DFT results

KTl2SrBr5 (space group Cmc21, no. 36); r2SCAN+rVV10; quadrupole coupling size (Sr): 12.3 MHz; highest NQR line (Sr): 2.04 MHz
Ba3In2(PO4)4 (space group P21/c, no. 14); r2SCAN meta-GGA; distance to the next valence band: 0.00 eV
Ag4Au4In3 (space group Immm, no. 71); r2SCAN meta-GGA; electrons per atom (filled shells, In 5p): 2.3; band centre from the Fermi level (filled shells, In 5p): -3.95 eV
RbK2CuF8 (space group P2/m); r2SCAN meta-GGA; mean Bader charge (Rb): 0.93 e; mean Bader charge (K): 0.91 e; mean Bader charge (Cu): 1.81 e; mean Bader charge (F): -0.57 e
ordered TiTe1.5Se0.5 (space group Pm, no. 6); r2SCAN+rVV10; elastic constant (C11): 87.7 GPa; elastic constant (C12): 22.3 GPa; elastic constant (C13): 13.0 GPa; elastic constant (C22): 87.9 GPa; elastic constant (C23): 13.9 GPa; elastic constant (C33): 31.6 GPa
Bi2FeTiO6 (space group P21/c, no. 14); r2SCAN+U; mean Bader charge (Bi): 1.97 e; mean Bader charge (Fe): 1.47 e; mean Bader charge (Ti): 2.36 e; mean Bader charge (O): -1.29 e
Bi2SnF8 (space group C2/m, no. 12); r2SCAN meta-GGA; gap slope with pressure: 7.3 meV/GPa; theoretical gap slope with log volume: -0.56 eV; hydrostatic bulk modulus: 77.1 GPa
HfNbMo6 (space group Amm2, no. 38); r2SCAN meta-GGA; states at the Fermi level per eV per atom of its element (Hf 5d): 0.36; states at the Fermi level per eV per atom of its element (Nb 4d): 0.37; states at the Fermi level per eV per atom of its element (Mo 4d): 0.46
RuInSn2 (space group Cmcm, no. 63); r2SCAN meta-GGA; absorption of a small sphere in water (400 to 700 nm): 8.5 μm²/μm³; absorption of a small sphere in water (700 to 1350 nm): 4.1 μm²/μm³
Sc5Si3 (space group P63/mcm); r2SCAN meta-GGA; interband ε2 (3 eV): 12; interband ε2 (5 eV): 8.4
ZrTaZn4 (space group F-43m, no. 216); r2SCAN meta-GGA; formation energy: -0.22 eV/atom
NiPt3Zn4 (space group I4/mmm, no. 139); r2SCAN meta-GGA; shear modulus: 68.5 GPa; Young's modulus: 183 GPa; Poisson ratio: 0.34; density: 13.8 g/cm³; hydrostatic bulk modulus: 188 GPa; universal anisotropy index: 0.90
PbHfBr6 (space group C2/m, no. 12); r2SCAN+rVV10; volume: 33.1 Å³/atom
Mn2CrTe6 (space group P-31m, no. 162); r2SCAN+rVV10; plasma frequency: 2.73 eV; rms Fermi velocity: 5.32 ×10⁵ m/s; resistivity times mean free path: 36.7 ×10⁻¹⁶ Ω m²; lowest plasma frequency: 2.17 eV; highest plasma frequency: 2.98 eV; resistivity times mean free path along best axis: 30.7 ×10⁻¹⁶ Ω m²
Na4GaRh3S8 (space group R-3m, no. 166); r2SCAN meta-GGA; electrons per atom (filled shells, Ga 4s): 1.0; band centre from the valence band top (filled shells, Ga 4s): -6.77 eV; electrons per atom (filled shells, Ga 4p): 1.7; electrons per atom (filled shells, Rh 4d): 7.8; band centre from the valence band top (filled shells, Rh 4d): -2.24 eV; electrons per atom (filled shells, S 3p): 4.7
Pd6SiBi2 (space group Immm); r2SCAN meta-GGA; colour CIELAB (L*): 81; colour CIELAB (a*): 1; colour CIELAB (b*): 5; colour CIELAB (C*): 5
NaAmMo2O8 (space group I-4); HSE06 hybrid DFT; theoretical least direct gap: 3.47 eV
Nb4GaAlC2 (space group P-6m2, no. 187); r2SCAN meta-GGA; interband ε2 (0.5 eV): 26; interband ε2 (0.75 eV): 24; interband ε2 (1 eV): 20; interband ε2 (1.25 eV): 22; interband ε2 (1.5 eV): 19; interband ε2 (2 eV): 16
CaMg2Ni (space group Cmcm, no. 63); r2SCAN meta-GGA; mean Bader charge (Ca): 1.28 e; mean Bader charge (Mg): 0.94 e; mean Bader charge (Ni): -3.16 e
Pt6Ag5 (space group C2/m, no. 12); r2SCAN meta-GGA; formation energy: -0.04 eV/atom
BaMg2Ag (space group R3m); r2SCAN meta-GGA; permittivity at 633 nm (ε1): -7.7; permittivity at 633 nm (ε2): 5.2
LiScUSe4 (space group Imma, no. 74); r2SCAN+rVV10; volume: 26.3 Å³/atom
ordered Ge0.125Si0.875 (space group P-43m, no. 215); r2SCAN meta-GGA; electron effective mass: 0.40 m_e
YTiSi2O7 (space group C2); r2SCAN+U; shear modulus: 66.1 GPa; Young's modulus: 174 GPa; Poisson ratio: 0.32; density: 3.88 g/cm³; hydrostatic bulk modulus: 153 GPa; universal anisotropy index: 1.1
HfTi2B6 (space group P6/mmm, no. 191); r2SCAN meta-GGA (remark: metallic, and in good metals electrons carry most of the heat); electronic thermal conductivity by Wiedemann Franz at 300 K: 110 W/(m K); bulk over shear modulus: 1.00; longitudinal sound speed: 9.30 km/s; transverse sound speed: 6.09 km/s; mean sound speed: 6.68 km/s; Debye temperature: 955 K; minimum lattice thermal conductivity: 2.8 W/(m K)
ReC2O2I2 (space group R-3, no. 148); r2SCAN+rVV10; volume: 23.7 Å³/atom [experiment: volume 24.28 Å³/atom (diffraction)]
β-chromium(II) diphosphate; r2SCAN+U; formation energy: -2.33 eV/atom
CaMoF5 (space group P21/c); r2SCAN+U; nearest neighbours (Mo–F): 2.02 Å; nearest neighbours (Ca–F): 2.20 Å
Re4Si7 (space group Cm, no. 8); r2SCAN meta-GGA; mean Bader charge (Re): -0.73 e; mean Bader charge (Si): 0.42 e
MgCdGe2P4 (space group I-4, no. 82); r2SCAN meta-GGA; r2SCAN gap without the coupling: 1.76 eV
Pd4Cu3Sb2 (space group C2/m, no. 12); r2SCAN meta-GGA; width of hyperbolic range: 0.00 eV; mean interband ε2 from 800 to 2500 nm: 37
indium(III) bromide (space group C2/m, no. 12); HSE06 hybrid DFT; theoretical band gap: 3.68 eV